We ran DFT (PBEsol) on Hf2Ge (I4/mcm, tetragonal) and found that its resistivity at 300 K is 22.6 μΩ cm. In the lab, it shows a resistivity of 40 μΩ cm (polycrystal, 293 K, four-probe).

We ran DFT (PBE) on rock-salt ScBi (Fm-3m, cubic) and found that its bulk modulus is 59 GPa.

When ordered GeS0.5Te0.5 (R3m, rhombohedral) is calculated with GLLB-SC, the mean electron effective mass is 0.32 electron masses.

When InI (Cmcm, orthorhombic) is calculated with MS2, the mean electron effective mass is 0.22 electron masses.

We ran DFT (r2SCAN) on ordered ScZn0.5Cd0.5 (Fm-3m, cubic) and found that its density of states within about 0.4 eV of the Fermi level is 0.788 states/eV per atom.

When C15 HfNi2 (Fd-3m) is calculated with DFT (PBE), the volume is 13.9 Å³ per atom. In experiments on it, the volume is 13.72 Å³/atom (diffraction).

When AgCuTi2 (P3m1, trigonal) is calculated with DFT (PBEsol) (remark: without LO-TO splitting), the highest zone-center phonon frequency is 282 cm⁻¹.

When PbHCl (P4/nmm, tetragonal) (on the lattice of PbFCl) is calculated with PBE0@PBE, the theoretical band gap is 3.11 eV.

We ran SevenNet-l3i5 (machine-learned potential) on C15 TaV2 (Fd-3m) (at 4 GPa) and found that its volume is 14.9 Å³ per atom. When TaV2 (Fd-3m) at ambient pressure is measured, the volume is 15.29 Å³/atom (diffraction).

When ordered In0.5Ga0.5N (R-3m, rhombohedral) (+3% uniaxial strain along [0001], other dimensions held) is calculated with DFT (PBEsol), the energy relative to the unstrained cell is 11.69 meV/atom and the uniaxial stress, positive in tension is 11.96 GPa.

When rock-salt HfC (Fm-3m) (at 16 GPa) is calculated with DFT (r2SCAN), the volume is 11.8 Å³ per atom.

When Cs3RbPd2C4 (Cm) is calculated with PET-OMAD-S (machine-learned potential), the formation energy is 0.06 eV per atom.